formula; symmetry; case; method; remark; volume per atom [A^3/atom]; experimental value
SiSe2; P42/mnm; -; MACE-MPA-0 (machine-learned potential); doubtful: it relaxed to a cell whose proportions differ from the given one's by over 8%; 24; SiSe2 (Ibam): volume 28.25 Å³/atom (diffraction)
In2GaAs3; #119; under biaxial strain of +1.5% in the (001) plane; PET-OMAD-S (machine-learned potential); -; 27; -